Computed values

hexagonal close-packed yttrium by BEEF-vdW => atomic volume 32.6 A^3/atom [expt.: volume = 33.18 Å³/atom (diffraction)]
rhombohedral SrB2PbO6 (space group #148), +1.5% biaxial strain in the (0001) plane by r2SCAN => atomic volume 12.8 A^3/atom
monoclinic americium disulfide (AmS2) (space group #11) by r2SCAN (remark: not the ground state) => atomic volume 20.7 A^3/atom
tetragonal SrCdTi2N4 (space group #99) by r2SCAN-L => atomic volume 13.8 A^3/atom
monoclinic Cu4ScInAl2S4Se4 (space group #5) by PBEsol => atomic volume 20.8 A^3/atom
monoclinic C6H6N2O4S (space group #9) by rVV10 => atomic volume 10.1 A^3/atom [expt.: volume = 10.65 Å³/atom (291 K, diffraction)]
rhombohedral Sn2C11Si (space group #160) by PET-MAD-S 1.6 (machine-learned potential) => atomic volume 9.0 A^3/atom
Gd3TiO (space group P-4m2) by SevenNet-0 (machine-learned potential) => atomic volume 23.8 A^3/atom